Measurements on unstrained NaLuS2 (R-3m) find a volume of 21.49 Å³/atom (293 K, diffraction). NaLuS2 (sodium lutetium sulfide) [R-3m, #166] (+4.5% uniaxial strain parallel to [1-100]) was studied in PBEsol, where its volume equals 21.7 Å³/atom.
Within PBE, NiAl4 [C2/m] is found to have a volume of 14.6 Å³/atom.
ordered Sn0.25Ge0.5Si0.25O2 [C2, #5] (biaxial ε_∥ = -3%, (100) plane) was studied in HSE06@PBE, where its calculated band gap equals 4.72 eV.
Measurements on HfSi (Pnma) find a volume of 16.97 Å³/atom (diffraction). Within rSCAN, HfSi (hafnium monosilicide) [Cmmm, #65] is found to have a volume of 17.5 Å³/atom.